Computed values

Al₂Ge₂O₇ (space group C2/c, monoclinic) | r2SCAN meta-GGA | a-axis lattice thermal conductivity at 300 K (r2SCAN, phonon BTE): 12.02 W/m-K | component of the lattice thermal conductivity tensor along b at 300 K (DFT-r2SCAN, BTE): 12.14 W/m-K | phonon thermal conductivity along the c axis at 300 K from r2SCAN Boltzmann transport calculations: 11.82 W/m-K | cutoff MFP giving half of the total lattice thermal conductivity at 300 K by the BTE with the r2SCAN meta-GGA: 118.1 nm | isotropic average of the lattice thermal conductivity tensor at 300 K without isotopic disorder (phonon Boltzmann equation, r2SCAN meta-GGA): 12.22 W/m-K | r2SCAN BTE 4ph share of heat-carrying phonon scattering at T = 300 K: 10.0 %
CdGaAsS (space group R3m, rhombohedral) | r2SCAN meta-GGA | a-axis lattice thermal conductivity at 300 K (r2SCAN, phonon BTE): 14.61 W/m-K | component of the lattice thermal conductivity tensor along b at 300 K (DFT-r2SCAN, BTE): 14.61 W/m-K | phonon thermal conductivity along the c axis at 300 K from r2SCAN Boltzmann transport calculations: 12.09 W/m-K | cutoff MFP giving half of the total lattice thermal conductivity at 300 K by the BTE with the r2SCAN meta-GGA: 108.2 nm | isotropic average of the lattice thermal conductivity tensor at 300 K without isotopic disorder (phonon Boltzmann equation, r2SCAN meta-GGA): 14.23 W/m-K | r2SCAN BTE 4ph share of heat-carrying phonon scattering at T = 300 K: 16.0 %
Mg₄Sb₂O₉ (space group P3̄c1, trigonal) | r2SCAN meta-GGA | a-axis lattice thermal conductivity at 300 K (r2SCAN, phonon BTE): 10.78 W/m-K | component of the lattice thermal conductivity tensor along b at 300 K (DFT-r2SCAN, BTE): 10.78 W/m-K | phonon thermal conductivity along the c axis at 300 K from r2SCAN Boltzmann transport calculations: 11.30 W/m-K | cutoff MFP giving half of the total lattice thermal conductivity at 300 K by the BTE with the r2SCAN meta-GGA: 73.0 nm | isotropic average of the lattice thermal conductivity tensor at 300 K without isotopic disorder (phonon Boltzmann equation, r2SCAN meta-GGA): 11.10 W/m-K | r2SCAN BTE 4ph share of heat-carrying phonon scattering at T = 300 K: 2.5 %
wurtzite CdSe (space group P6₃mc, hexagonal) | r2SCAN+rVV10 | a-axis lattice thermal conductivity at 300 K (r2SCAN, phonon BTE): 5.07 W/m-K | component of the lattice thermal conductivity tensor along b at 300 K (DFT-r2SCAN, BTE): 5.07 W/m-K | phonon thermal conductivity along the c axis at 300 K from r2SCAN Boltzmann transport calculations: 5.56 W/m-K | cutoff MFP giving half of the total lattice thermal conductivity at 300 K by the BTE with the r2SCAN meta-GGA: 72.5 nm | isotropic average of the lattice thermal conductivity tensor at 300 K without isotopic disorder (phonon Boltzmann equation, r2SCAN meta-GGA): 5.33 W/m-K | r2SCAN BTE 4ph share of heat-carrying phonon scattering at T = 300 K: 45.2 % [observed: thermal conductivity = 6.2 W/(m K) (hexagonal, point group 6mm, single crystal, in the basal plane, 293 K), thermal conductivity = 6.9 W/(m K) (hexagonal, single crystal, along c)]
SrGa(BO₃)F₂ (space group P6̄2c, hexagonal) | r2SCAN meta-GGA | a-axis lattice thermal conductivity at 300 K (r2SCAN, phonon BTE): 1.06 W/m-K | component of the lattice thermal conductivity tensor along b at 300 K (DFT-r2SCAN, BTE): 1.06 W/m-K | phonon thermal conductivity along the c axis at 300 K from r2SCAN Boltzmann transport calculations: 1.63 W/m-K | cutoff MFP giving half of the total lattice thermal conductivity at 300 K by the BTE with the r2SCAN meta-GGA: 2.8 nm | isotropic average of the lattice thermal conductivity tensor at 300 K without isotopic disorder (phonon Boltzmann equation, r2SCAN meta-GGA): 1.29 W/m-K | r2SCAN BTE 4ph share of heat-carrying phonon scattering at T = 300 K: 27.3 %
wolframite-type ScTaO4 (space group P2/c) | r2SCAN meta-GGA | a-axis lattice thermal conductivity at 300 K (r2SCAN, phonon BTE): 9.72 W/m-K | component of the lattice thermal conductivity tensor along b at 300 K (DFT-r2SCAN, BTE): 6.74 W/m-K | phonon thermal conductivity along the c axis at 300 K from r2SCAN Boltzmann transport calculations: 11.86 W/m-K | cutoff MFP giving half of the total lattice thermal conductivity at 300 K by the BTE with the r2SCAN meta-GGA: 41.7 nm | isotropic average of the lattice thermal conductivity tensor at 300 K without isotopic disorder (phonon Boltzmann equation, r2SCAN meta-GGA): 9.45 W/m-K | r2SCAN BTE 4ph share of heat-carrying phonon scattering at T = 300 K: 3.3 %
Lu4Zr3O12 (space group P-1) | r2SCAN meta-GGA | a-axis lattice thermal conductivity at 300 K (r2SCAN, phonon BTE): 4.68 W/m-K | component of the lattice thermal conductivity tensor along b at 300 K (DFT-r2SCAN, BTE): 5.43 W/m-K | phonon thermal conductivity along the c axis at 300 K from r2SCAN Boltzmann transport calculations: 4.35 W/m-K | cutoff MFP giving half of the total lattice thermal conductivity at 300 K by the BTE with the r2SCAN meta-GGA: 53.6 nm | isotropic average of the lattice thermal conductivity tensor at 300 K without isotopic disorder (phonon Boltzmann equation, r2SCAN meta-GGA): 4.92 W/m-K | r2SCAN BTE 4ph share of heat-carrying phonon scattering at T = 300 K: 8.0 %
Mg₃ZnSe₄ (space group P4̄3m, cubic) | r2SCAN meta-GGA | a-axis lattice thermal conductivity at 300 K (r2SCAN, phonon BTE): 16.23 W/m-K | component of the lattice thermal conductivity tensor along b at 300 K (DFT-r2SCAN, BTE): 16.23 W/m-K | phonon thermal conductivity along the c axis at 300 K from r2SCAN Boltzmann transport calculations: 16.23 W/m-K | cutoff MFP giving half of the total lattice thermal conductivity at 300 K by the BTE with the r2SCAN meta-GGA: 133.8 nm | isotropic average of the lattice thermal conductivity tensor at 300 K without isotopic disorder (phonon Boltzmann equation, r2SCAN meta-GGA): 17.40 W/m-K | r2SCAN BTE 4ph share of heat-carrying phonon scattering at T = 300 K: 14.8 %
Cu₂MgGeTe₄ (space group I4̄2m, tetragonal) | r2SCAN meta-GGA | a-axis lattice thermal conductivity at 300 K (r2SCAN, phonon BTE): 6.81 W/m-K | component of the lattice thermal conductivity tensor along b at 300 K (DFT-r2SCAN, BTE): 6.81 W/m-K | phonon thermal conductivity along the c axis at 300 K from r2SCAN Boltzmann transport calculations: 5.51 W/m-K | cutoff MFP giving half of the total lattice thermal conductivity at 300 K by the BTE with the r2SCAN meta-GGA: 109.6 nm | isotropic average of the lattice thermal conductivity tensor at 300 K without isotopic disorder (phonon Boltzmann equation, r2SCAN meta-GGA): 6.51 W/m-K | r2SCAN BTE 4ph share of heat-carrying phonon scattering at T = 300 K: 17.3 %
ZnBe3Te4 (space group P-43m) | r2SCAN meta-GGA | a-axis lattice thermal conductivity at 300 K (r2SCAN, phonon BTE): 24.18 W/m-K | component of the lattice thermal conductivity tensor along b at 300 K (DFT-r2SCAN, BTE): 24.18 W/m-K | phonon thermal conductivity along the c axis at 300 K from r2SCAN Boltzmann transport calculations: 24.18 W/m-K | cutoff MFP giving half of the total lattice thermal conductivity at 300 K by the BTE with the r2SCAN meta-GGA: 140.9 nm | isotropic average of the lattice thermal conductivity tensor at 300 K without isotopic disorder (phonon Boltzmann equation, r2SCAN meta-GGA): 27.29 W/m-K | r2SCAN BTE 4ph share of heat-carrying phonon scattering at T = 300 K: 8.3 %
Sr₃BiN (space group Pm3̄m, cubic) | r2SCAN meta-GGA | a-axis lattice thermal conductivity at 300 K (r2SCAN, phonon BTE): 2.86 W/m-K | component of the lattice thermal conductivity tensor along b at 300 K (DFT-r2SCAN, BTE): 2.86 W/m-K | phonon thermal conductivity along the c axis at 300 K from r2SCAN Boltzmann transport calculations: 2.86 W/m-K | cutoff MFP giving half of the total lattice thermal conductivity at 300 K by the BTE with the r2SCAN meta-GGA: 6.9 nm | isotropic average of the lattice thermal conductivity tensor at 300 K without isotopic disorder (phonon Boltzmann equation, r2SCAN meta-GGA): 2.87 W/m-K | r2SCAN BTE 4ph share of heat-carrying phonon scattering at T = 300 K: 15.2 %
GaAl₃P₄ (space group P4̄3m, cubic) | r2SCAN meta-GGA | a-axis lattice thermal conductivity at 300 K (r2SCAN, phonon BTE): 48.99 W/m-K | component of the lattice thermal conductivity tensor along b at 300 K (DFT-r2SCAN, BTE): 48.99 W/m-K | phonon thermal conductivity along the c axis at 300 K from r2SCAN Boltzmann transport calculations: 48.99 W/m-K | cutoff MFP giving half of the total lattice thermal conductivity at 300 K by the BTE with the r2SCAN meta-GGA: 226.9 nm | isotropic average of the lattice thermal conductivity tensor at 300 K without isotopic disorder (phonon Boltzmann equation, r2SCAN meta-GGA): 50.29 W/m-K | r2SCAN BTE 4ph share of heat-carrying phonon scattering at T = 300 K: 5.9 %
HfGe₂O₆ (space group P4₂/mnm, tetragonal) | r2SCAN meta-GGA | a-axis lattice thermal conductivity at 300 K (r2SCAN, phonon BTE): 10.92 W/m-K | component of the lattice thermal conductivity tensor along b at 300 K (DFT-r2SCAN, BTE): 10.92 W/m-K | phonon thermal conductivity along the c axis at 300 K from r2SCAN Boltzmann transport calculations: 12.05 W/m-K | cutoff MFP giving half of the total lattice thermal conductivity at 300 K by the BTE with the r2SCAN meta-GGA: 36.1 nm | isotropic average of the lattice thermal conductivity tensor at 300 K without isotopic disorder (phonon Boltzmann equation, r2SCAN meta-GGA): 11.45 W/m-K | r2SCAN BTE 4ph share of heat-carrying phonon scattering at T = 300 K: 3.3 %
Ba₂ZnSe₃ (space group Pnma, orthorhombic) | r2SCAN+rVV10 | a-axis lattice thermal conductivity at 300 K (r2SCAN, phonon BTE): 1.20 W/m-K | component of the lattice thermal conductivity tensor along b at 300 K (DFT-r2SCAN, BTE): 2.15 W/m-K | phonon thermal conductivity along the c axis at 300 K from r2SCAN Boltzmann transport calculations: 1.22 W/m-K | cutoff MFP giving half of the total lattice thermal conductivity at 300 K by the BTE with the r2SCAN meta-GGA: 22.5 nm | isotropic average of the lattice thermal conductivity tensor at 300 K without isotopic disorder (phonon Boltzmann equation, r2SCAN meta-GGA): 1.54 W/m-K | r2SCAN BTE 4ph share of heat-carrying phonon scattering at T = 300 K: 6.2 %
orthorhombic YF₃ | r2SCAN meta-GGA | a-axis lattice thermal conductivity at 300 K (r2SCAN, phonon BTE): 4.99 W/m-K | component of the lattice thermal conductivity tensor along b at 300 K (DFT-r2SCAN, BTE): 4.96 W/m-K | phonon thermal conductivity along the c axis at 300 K from r2SCAN Boltzmann transport calculations: 3.18 W/m-K | cutoff MFP giving half of the total lattice thermal conductivity at 300 K by the BTE with the r2SCAN meta-GGA: 11.5 nm | isotropic average of the lattice thermal conductivity tensor at 300 K without isotopic disorder (phonon Boltzmann equation, r2SCAN meta-GGA): 4.38 W/m-K | Γ_4ph/Γ_total of heat-carrying phonons (r2SCAN, 300 K): 6.45 %
MgZnS₂ (space group P4̄m2, tetragonal) | r2SCAN meta-GGA | a-axis lattice thermal conductivity at 300 K (r2SCAN, phonon BTE): 18.90 W/m-K | component of the lattice thermal conductivity tensor along b at 300 K (DFT-r2SCAN, BTE): 18.90 W/m-K | phonon thermal conductivity along the c axis at 300 K from r2SCAN Boltzmann transport calculations: 15.03 W/m-K | cutoff MFP giving half of the total lattice thermal conductivity at 300 K by the BTE with the r2SCAN meta-GGA: 96.3 nm | isotropic average of the lattice thermal conductivity tensor at 300 K without isotopic disorder (phonon Boltzmann equation, r2SCAN meta-GGA): 18.55 W/m-K | r2SCAN BTE 4ph share of heat-carrying phonon scattering at T = 300 K: 9.7 %
Ba₂GeSe (space group Cmcm, orthorhombic) | r2SCAN+rVV10 (remark: without scattering by electrons; metallic, and in good metals electrons carry most of the heat; the lattice part leaves out scattering by electrons, so may be too high) | a-axis lattice thermal conductivity at 300 K (r2SCAN, phonon BTE): 4.47 W/m-K | component of the lattice thermal conductivity tensor along b at 300 K (DFT-r2SCAN, BTE): 1.44 W/m-K | phonon thermal conductivity along the c axis at 300 K from r2SCAN Boltzmann transport calculations: 4.59 W/m-K | isotropic average of the lattice thermal conductivity tensor at 300 K without isotopic disorder (phonon Boltzmann equation, r2SCAN meta-GGA): 3.54 W/m-K | lattice contribution to the thermal conductivity at 300 K, maximized over direction (Boltzmann equation, r2SCAN functional): 4.59 W/m-K
In₂TeO₆ (space group P321, trigonal) | r2SCAN meta-GGA | a-axis lattice thermal conductivity at 300 K (r2SCAN, phonon BTE): 8.16 W/m-K | component of the lattice thermal conductivity tensor along b at 300 K (DFT-r2SCAN, BTE): 8.16 W/m-K | phonon thermal conductivity along the c axis at 300 K from r2SCAN Boltzmann transport calculations: 8.53 W/m-K | cutoff MFP giving half of the total lattice thermal conductivity at 300 K by the BTE with the r2SCAN meta-GGA: 96.0 nm | isotropic average of the lattice thermal conductivity tensor at 300 K without isotopic disorder (phonon Boltzmann equation, r2SCAN meta-GGA): 8.34 W/m-K | r2SCAN BTE 4ph share of heat-carrying phonon scattering at T = 300 K: 3.0 %
Ag₂Al₂TeS₃ (space group C2, monoclinic) | r2SCAN meta-GGA | a-axis lattice thermal conductivity at 300 K (r2SCAN, phonon BTE): 0.82 W/m-K | component of the lattice thermal conductivity tensor along b at 300 K (DFT-r2SCAN, BTE): 0.74 W/m-K | phonon thermal conductivity along the c axis at 300 K from r2SCAN Boltzmann transport calculations: 0.83 W/m-K | cutoff MFP giving half of the total lattice thermal conductivity at 300 K by the BTE with the r2SCAN meta-GGA: 9.6 nm | isotropic average of the lattice thermal conductivity tensor at 300 K without isotopic disorder (phonon Boltzmann equation, r2SCAN meta-GGA): 0.79 W/m-K | r2SCAN BTE 4ph share of heat-carrying phonon scattering at T = 300 K: 23.0 %
Sr₃MoN₄ (space group C2/c, monoclinic) | r2SCAN meta-GGA | a-axis lattice thermal conductivity at 300 K (r2SCAN, phonon BTE): 1.66 W/m-K | component of the lattice thermal conductivity tensor along b at 300 K (DFT-r2SCAN, BTE): 1.65 W/m-K | phonon thermal conductivity along the c axis at 300 K from r2SCAN Boltzmann transport calculations: 2.09 W/m-K | cutoff MFP giving half of the total lattice thermal conductivity at 300 K by the BTE with the r2SCAN meta-GGA: 37.7 nm | isotropic average of the lattice thermal conductivity tensor at 300 K without isotopic disorder (phonon Boltzmann equation, r2SCAN meta-GGA): 1.80 W/m-K | r2SCAN BTE 4ph share of heat-carrying phonon scattering at T = 300 K: 8.0 %
GaAlAsP (space group R3m, rhombohedral) | r2SCAN+rVV10 | a-axis lattice thermal conductivity at 300 K (r2SCAN, phonon BTE): 52.72 W/m-K | component of the lattice thermal conductivity tensor along b at 300 K (DFT-r2SCAN, BTE): 52.72 W/m-K | phonon thermal conductivity along the c axis at 300 K from r2SCAN Boltzmann transport calculations: 46.70 W/m-K | cutoff MFP giving half of the total lattice thermal conductivity at 300 K by the BTE with the r2SCAN meta-GGA: 278.5 nm | isotropic average of the lattice thermal conductivity tensor at 300 K without isotopic disorder (phonon Boltzmann equation, r2SCAN meta-GGA): 52.13 W/m-K | r2SCAN BTE 4ph share of heat-carrying phonon scattering at T = 300 K: 8.5 %
2H-SnS₂ | r2SCAN+rVV10 | a-axis lattice thermal conductivity at 300 K (r2SCAN, phonon BTE): 16.19 W/m-K | component of the lattice thermal conductivity tensor along b at 300 K (DFT-r2SCAN, BTE): 16.19 W/m-K | phonon thermal conductivity along the c axis at 300 K from r2SCAN Boltzmann transport calculations: 2.32 W/m-K | cutoff MFP giving half of the total lattice thermal conductivity at 300 K by the BTE with the r2SCAN meta-GGA: 65.2 nm | isotropic average of the lattice thermal conductivity tensor at 300 K without isotopic disorder (phonon Boltzmann equation, r2SCAN meta-GGA): 11.78 W/m-K | r2SCAN BTE 4ph share of heat-carrying phonon scattering at T = 300 K: 4.0 % [observed: SnS2 (P-3m1): thermal conductivity = 3.45 W/(m K) (nanostructure, 16 nm, in the basal plane, 295 K, microfabricated thermoelectric measurement platform)]
stannite-type Cu₂HgGeTe₄ | r2SCAN+rVV10 (remark: without scattering by electrons) | a-axis lattice thermal conductivity at 300 K (r2SCAN, phonon BTE): 2.90 W/m-K | component of the lattice thermal conductivity tensor along b at 300 K (DFT-r2SCAN, BTE): 2.90 W/m-K | phonon thermal conductivity along the c axis at 300 K from r2SCAN Boltzmann transport calculations: 2.23 W/m-K | isotropic average of the lattice thermal conductivity tensor at 300 K without isotopic disorder (phonon Boltzmann equation, r2SCAN meta-GGA): 2.70 W/m-K | lattice contribution to the thermal conductivity at 300 K, maximized over direction (Boltzmann equation, r2SCAN functional): 2.90 W/m-K
Ga8BiAs7 (space group F-43m) | r2SCAN meta-GGA | a-axis lattice thermal conductivity at 300 K (r2SCAN, phonon BTE): 18.41 W/m-K | component of the lattice thermal conductivity tensor along b at 300 K (DFT-r2SCAN, BTE): 18.41 W/m-K | phonon thermal conductivity along the c axis at 300 K from r2SCAN Boltzmann transport calculations: 18.41 W/m-K | cutoff MFP giving half of the total lattice thermal conductivity at 300 K by the BTE with the r2SCAN meta-GGA: 112.7 nm | isotropic average of the lattice thermal conductivity tensor at 300 K without isotopic disorder (phonon Boltzmann equation, r2SCAN meta-GGA): 18.65 W/m-K | Γ_4ph/Γ_total of heat-carrying phonons (r2SCAN, 300 K): 9.4 %